Calculated properties

[r2SCAN+rVV10] thallium zirconium oxide (Tl₄ZrO₄) in C2/m: magnetization M = 0.00 Bohr magnetons per atom
[r²SCAN] TaSi₂PN₆ in P1̄: D_calc = 6.27 g/cm3, decomposition energy (negative if stable) = 109 meV per atom, atomization energy per atom = 5.88 eV atom⁻¹
[r2SCAN+rVV10] wurtzite mercury telluride in P6₃mc: magnetization M = 0.00 Bohr magnetons per atom
[r2SCAN+rVV10] thallium bismuth cadmium telluride (TlBiCdTe₃) in R3m: heat of formation = -0.37 eV atom⁻¹
[r2SCAN+rVV10] strontium calcium bromide (SrCa₂Br₆) in R3̄: D_calc = 3.55 g/cm3, decomposition energy (negative if stable) = 25 meV per atom, atomization energy per atom = 4.00 eV atom⁻¹
[PET-OMat corrected by r2SCAN, by classical dynamics at 300 K] tetragonal neodymium vanadate, temperature: 1200: linear thermal expansion coefficient at room temperature from molecular dynamics with a DFT-corrected potential = 4.9 ×10⁻⁶ K⁻¹
[GGA-PBE] copper gallium chloride (CuGaCl₄) in P4̄2c: atomic volume = 27.3 Å^3/atom; vs experiment: volume 24.90 Å³/atom (288 K, diffraction)
[r²SCAN] MgTa2S4 in Pnnm: heat of formation = -1.38 eV atom⁻¹